First-principles data

With PBEsol+DMFT, we obtain for ordered Zr₀.₅Ti₀.₅Te₂ (space group P2/m) a calculated band gap of 0.0 eV.
With BEEF-vdW, we obtain for Al2 Cu3 Mo3 (space group P-4m2) a calculated band gap of 0.0 eV.
Calculations on WC-type ruthenium monoboride (+2.4% (11-20) biaxial strain) with HSE06 hybrid DFT yield a calculated band gap of 0.0 eV.
Experimentally, unstrained FeSi2 (Cmce) has a band gap of 0.87 eV (direct, optical absorption). Calculations on CaF2-type iron disilicide ((111) biaxial strain, ε_∥ = +1%, ε_⊥ = 0) with HSEsol yield a calculated band gap of 0.0 eV.
Calculations on Cd1 Mg1 P4 Si2 (space group I-4) with HSE06 hybrid DFT yield a calculated band gap of 2.1 eV.
With mTASK, we obtain for FrRbAg2Te2 (space group P-3m1) (+3.38% shear strain between [11-20] and [1-100]) a calculated band gap of 1.5 eV.
Calculations on HfAl5 (space group Cmmm) with DFT-LDA yield a calculated band gap of 0.0 eV.
With PBE0-1/3, we obtain for Cl6 Fr2 Ga1 Tl1 (space group Fm-3m) a calculated band gap of 4.9 eV.
Experimentally, unstrained ZnSnO3 (R-3) has a band gap of 3.7 eV (powder, optical absorption). Calculations on ilmenite-type zinc metastannate (space group R-3) (uniaxial ε_[0001] = +3.6%, ε_⊥ = 0) with HSE06 hybrid DFT yield a calculated band gap of 3.3 eV.
Calculations on Ge2 La1 Mn1 Pd1 (space group I-4m2) (-1% (110) biaxial strain) with HSE06 hybrid DFT yield a calculated band gap of 0.0 eV.
Experimentally, unstrained HfO2 (monoclinic, P21/c) has a band gap of 5.7 eV. Calculations on ferroelectric orthorhombic hafnium oxide (uniaxial ε_[001] = -4.5%, ε_⊥ = 0) with GLLB-SC yield a calculated band gap of 7.4 eV.
With optB88-vdW, we obtain for Nb2 Ni1 Pt1 (space group P4/mmm) a calculated band gap of 0.0 eV.
With HSE06 hybrid DFT, we obtain for Al2 Ga1 In1 N4 (space group C2/m) (external pressure of 5 GPa) a calculated band gap of 3.5 eV.
Calculations on ordered Cd₀.₅Mg₀.₅S (space group Pmn2₁) (-1.2% axial strain in the [001] direction) with r2SCANh yield a calculated band gap of 3.1 eV.
Calculations on Ba1 Pt1 Sn2 Tl1 (space group Imm2) with DFT (PBEsol) yield a calculated band gap of 0.0 eV.
In experiments on VC0.5 (alloy, orthorhombic, Pbcn), the band gap is 0 eV (a metal, no gap). With HSEsol, we obtain for CV2 (space group P-3m1) a calculated band gap of 0.0 eV.